First-principles data

* FeZn₃ in I4/mmm: r²SCAN atomic volume 13.2 A^3/atom
* Er₃O₄Br in Cmcm: PBE E_form -3.30 eV/atom
* Ag₂TcI₆ in R-3: HSE06+D3 E_form -0.25 eV/atom
* ordered LiHg₁.₅Zn₀.₅O₂ in Pmm2: r²SCAN E_form -1.07 eV/atom
* TiMo₂C₂ in Pbcn: r²SCAN atomic volume 11.6 A^3/atom
* rhombohedral lanthanum cobaltate: r²SCAN+U atomic volume 11.6 A^3/atom [experiment: LaCoO3 (Pm-3m): volume 11.15 Å³/atom (diffraction)]
* TaO(AsO₄) in Cmc2₁: r²SCAN magnetic moment 0.00 μ_B/atom
* Sr₂HgF₆ in P-62m: r²SCAN atomic volume 13.9 A^3/atom
* BrF2 in P1: r²SCAN+rVV10 crystallographic density Dx 3.59 g/cc, atomization energy per atom 1.89 eV/atom
* ordered Mg₀.₅Cd₀.₅Se in Pna2₁: r²SCAN crystallographic density Dx 4.44 g/cc, ΔE vs. competing phases 2 meV atom⁻¹, atomization energy per atom 3.08 eV/atom
* MnNi₄Sb in F-43m: r²SCAN atomic volume 12.8 A^3/atom
* Li₂MnS₂ in P-3m1: r²SCAN crystallographic density Dx 2.75 g/cc, ΔE vs. competing phases 54 meV atom⁻¹, atomization energy per atom 3.76 eV/atom
* Rh₂Te in Pnma: r²SCAN magnetic moment 0.00 μ_B/atom
* disilver oxide (Ag₂O) in Fd-3m: PBE crystallographic density Dx 8.62 g/cc, ΔE vs. competing phases 191 meV atom⁻¹, atomization energy per atom 2.62 eV/atom, electronic density of states at the Fermi level N(EF) 0.76 per eV per atom [experiment: Ag2O (cubic, Pn-3m): density 7.2 g/cm³ (298 K), cohesive energy 2.9219 eV per atom (0 K)]
* Fe₂NiIrPt in Cm: r²SCAN crystallographic density Dx 14.12 g/cc, atomization energy per atom 5.48 eV/atom, electronic density of states at the Fermi level N(EF) 0.613 per eV per atom
* Cd₂(CN₂)Cl₂ in C2/m: r²SCAN G 22 GPa, Young's modulus (Y) 59 GPa
* AuBe2N in I-42d: HSE06 theoretical E_gap 0.00 eV
* Co₃Rh in Pm-3m: r²SCAN atomic volume 11.9 A^3/atom
* GaThI in P-3m1: HSE06 theoretical E_gap 0.00 eV
* pyrophyllite-1Tc (AlSi₂O₅(OH)): r²SCAN+rVV10 E_form -2.85 eV/atom [experiment: formation enthalpy -5640 kJ/mol for Al2Si4O10(OH)2 (pyrophyllite, 298.15 K)]
* Li₃Al₂(PO₄)₃ in P1: HSE06 theoretical E_gap 7.07 eV
* CsMgAuTe₂ in Cmme: r²SCAN crystallographic density Dx 5.56 g/cc, ΔE vs. competing phases -4 meV atom⁻¹, atomization energy per atom 3.00 eV/atom
* MgFe₄As₂ in P4₂/mnm: r²SCAN crystallographic density Dx 6.35 g/cc, atomization energy per atom 3.81 eV/atom, electronic density of states at the Fermi level N(EF) 0.434 per eV per atom
* Cs₂LiMnO₄ in Cmc2₁: r²SCAN site magnetic moment (max.) 1.45 Bohr magnetons, net magnetization 0.00 T